Computed values

We ran DFT (PBE) on rock-salt titanium(III) nitride (001) (12.7 Å thin film) and found that its mean nearest-neighbour distance is 2.075 Å, its slab thickness d between the centres of the outermost atoms is 10.72 Å and its shortest interatomic distance d$_{min}$ is 1.982 Å.
When Ti$_5$NbN$_6$ (100) [C2/m, no. 12] (4.5 Å thin film) is calculated with DFT (PBEsol), the surface energy is 2.99 J/m^2.
We ran PET-MAD-S 1.6 (machine-learned potential) on GaAlP$_2$ [Pmc2$_1$, no. 26] and found that its bulk modulus B$_0$ is 81 GPa.
When ScAlTaVO$_8$ [I$\bar{4}$, no. 82] is calculated with DFT (PBEsol), the directionally averaged hole effective mass (harmonic mean) is 1.500 m0.
We ran MACE-MPA-0 (machine-learned potential) on a neutral vacancy on the S sublattice (VS) in a sheet of Ga$_6$Te$_3$SeS$_2$ (36-atom simulation cell, with respect to the elemental phases) and found that its E$_f$ is 2.60 eV.
We ran DFT (PBEsol) on LaSO (110) [Cmce, no. 64] (10.7 Å thin film) and found that its calculated lowest direct band-gap energy E$_{dir}$ is 1.848 eV.
We ran DFT (PBEsol) on SrCu$_2$O$_3$ (100) [Cmmm, no. 65] (7.8 Å thin film) and found that its surface energy is 0.89 J/m^2.
When a two-dimensional crystal of orthorhombic germanium(II) selenide (3L) is calculated with HSE03, the electron affinity χ is 3.50 eV. In experiments on GeSe (Pnma), the electron affinity is 4.27 eV (ionisation energy less the band gap).
When Sr$_7$Mg [P$\bar{6}$m2, no. 187] is calculated with PET-OMat-S (machine-learned potential), the enthalpy of formation is 0.05 eV atom⁻¹.
We ran HSE03 on a (110) slab of ZnCdO$_2$ (film thickness ~9 Å, {100}-oriented with respect to the parent cubic axes, Mn in place of the outermost Cd) and found that its calculated E$_{gap}$ is 0.00 eV.
We ran DFT (PBEsol) on a neutral vacancy on the Ge sublattice ($\mathrm{v_{Ge}}$) in Zr$_2$V$_2$GeSi [P4mm, no. 99] (supercell of 24 atoms) and found that its DOS near E$_F$ (about ±0.4 eV) is 0.722 states/eV per atom.
We ran DFT (PBE) on cubic zinc monoselenide (110) (6.0 Å thin film) and found that its surface energy is 0.35 J/m^2. In the lab, it shows a surface energy of 0.6 J/m² ((110) face, fracture energy, fracture experiments).
We ran r2SCAN meta-GGA on TiW$_2$ (100) [Fmmm, no. 69] (6.3 Å thin film) (remark: doubtful: it includes the strain energy of another functional's geometry) and found that its surface energy is 3.41 J/m^2.
We ran DFT (PBEsol) on a neutral vacancy on the B sublattice (VB) (site 2 of 2) in FeNiB$_2$ [P2$_1$/m, no. 11] (supercell of 32 atoms) and found that its average outward displacement of the defect's nearest neighbors is -0.017 Å and its largest atomic shift in the host crystal is 0.090 Å.
We ran PBE+D3 on a neutral Sn antisite on the C site (SnC) in wurtzite tin monocarbide (supercell of 36 atoms) and found that its calculated largest spacing between adjacent energy levels near the Fermi level is 0.549 eV and its calculated gap between the highest occupied and lowest unoccupied levels is 0.549 eV.
We ran DFT (PBEsol) on Se substituting for O in NbO [Pm-3m] (1 in 12) and found that its DOS near E$_F$ (about ±0.4 eV) is 0.430 states/eV per atom.
When Li$_2$GaAlO$_4$ (010) [C2/m, no. 12] (4.3 Å thin film) is calculated with HSE06@PBE, the electron affinity χ is 2.96 eV.
When Ge$_5$Si (010) [Imm2, no. 44] (hydrogen-terminated film, 12.1 Å thick) is calculated with MACE-MPA-0 (machine-learned potential), the γ (relative to bulk and molecular H$_2$) is 0.309 J/m^2.
We ran PBE+D3(BJ) on a neutral vacancy on the Al sublattice (VAl) (next to 4 Ag and 8 Al) in AgAl$_3$ [C2/m, no. 12] (36-atom simulation cell, Ag-rich chemical potentials) (remark: doubtful: it includes the strain energy of another functional's geometry) and found that its E$_f$ is 0.82 eV.
When a neutral Cu antisite on the Zn site (CuZn) in CuZnO$_2$ [P3m1, no. 156] (36-atom simulation cell, with respect to the elemental phases) is calculated with MACE-MPA-0 (machine-learned potential), the E$_f$ is 2.05 eV.
We ran DFT (PBEsol) on a neutral vacancy on the S sublattice (VS) (site 2 of 2) in Cd$_3$S$_2$Se [P3m1, no. 156] (24-atom simulation cell, with respect to the elemental phases) (remark: doubtful: it includes the strain energy of another functional's geometry) and found that its E$_f$ is 3.01 eV.
We ran DFT-LDA on Ti incorporated on the W sublattice (TiW) in WMn$_2$Sn [Fm$\bar{3}$m, no. 225] (Ti doping level: 12.5%) (remark: doubtful) and found that its DOS near E$_F$ (about ±0.4 eV) is 0.631 states/eV per atom.
We ran HSE03 on the (11-20) surface of ScGaN2 [P3m1] (6.7 Å film) and found that its electron affinity χ is 2.17 eV.
We ran r2SCAN meta-GGA on TaW2Mo2 [C2/m] and found that its calculated E$_{gap}$ is 0.00 eV.
We ran DFT-LDA on a (001) slab of tricobalt tetraselenide (Co$_3$Se$_4$) [C2/m, no. 12] (5.3 Å thin film) and found that its net magnetic moment μ is 0.18 μB/atom.
We ran DFT (PBEsol) on a two-dimensional crystal of MoW$_3$P$_4$Br$_4$ (remark: doubtful) and found that its electron affinity χ is 2.96 eV.
We ran r2SCAN meta-GGA on LiNH$_2$O$_3$ [P2$_1$/c, no. 14] (remark: doubtful) and found that its average electron effective mass is 7.44 m0.
When Pb$_4$SnSe$_5$ [R$\bar{3}$m, no. 166] is calculated with DFT (PBE), the cell volume per atom is 29.6 A^3/atom.
When Y$_2$Sc$_2$AlInN$_6$ [Cm, no. 8] is calculated with DFT (PBEsol), the directionally averaged hole effective mass (harmonic mean) is 0.467 m0 and the mixing enthalpy with respect to C2/m Y$_2$Sc$_3$InN$_6$ and C2/m Y$_2$Al$_3$InN$_6$ is 38.94 meV/atom.
When TiWNi$_4$ (100) [C2/m, no. 12] (15.4 Å thin film) is calculated with revPBE, the calculated E$_{gap}$ is 0.00 eV.
We ran r2SCAN meta-GGA on Pd incorporated on the Co sublattice (PdCo) in Mo$_3$CoB$_3$ [Cmcm, no. 63] (1/6 substitution) and found that its DOS near E$_F$ (about ±0.4 eV) is 0.435 states/eV per atom.
When a neutral vacancy on the O sublattice (VO) (next to 2 Zr) in potassium metazirconate (K$_2$ZrO$_3$) [Pnma, no. 62] (24-atom simulation cell, with respect to the elemental phases) is calculated with SevenNet-l3i5 (machine-learned potential), the E$_f$ is 6.15 eV.